| compound | symmetry | system | lab value | theory | remark | result |
|---|---|---|---|---|---|---|
| SrGe2Bi | P4/mmm | - | - | vdW-DF3-opt1 | - | softest optical mode frequency at q = 0 (negative if unstable) -83.70 1/cm |
| BeCu2SnS4 | I-42m | - | - | MGGAC | - | calculated electronic band gap 0.62 eV |
| InGa2SbAs2 | Cm | - | - | r2SCAN meta-GGA | doubtful: the gap is so narrow that the bands may be inverted | orientationally averaged effective hole mass (harmonic average) 0.050 m₀ |
| pyrochlore Lu2V2O7 | Fd-3m | uniaxial strain ∥ [110]: -1.2% | unstrained Lu2V2O7 (Fd-3m): ordered moment 0.95 μB (powder, for V, 5 K, SQUID saturation moment per V) | HSE06 hybrid DFT | - | highest spin magnetic moment among all atomic sites 0.877 μB; elastic strain energy 1.311 meV atom⁻¹; uniaxial stress (+ tensile, − compressive) -3.211 GPa |
| HfSi3C4 | P-4m2 | - | - | DFT-LDA | - | calculated electronic band gap 0.56 eV |
| Cd3Cu | Pmm2 | lattice fixed to that of Ag3Cu | - | r2SCAN meta-GGA | - | electronic density of states near the Fermi level (within about 0.2 eV) 0.217 states/eV per atom; free-carrier plasma energy averaged over all directions 8.821 eV; product of resistivity and electron mean free path, averaged over directions 9.576 10⁻¹⁶ Ω m² |
| Sr3InO | Pm-3m | -2% equibiaxial strain in (001) | - | DFT (PBEsol) | - | softest optical mode frequency at q = 0 (negative if unstable) 81.88 1/cm |
| Hg4STeSe2 | Cm | - | - | Stillinger-Weber (force field) | - | bulk modulus K 52 GPa |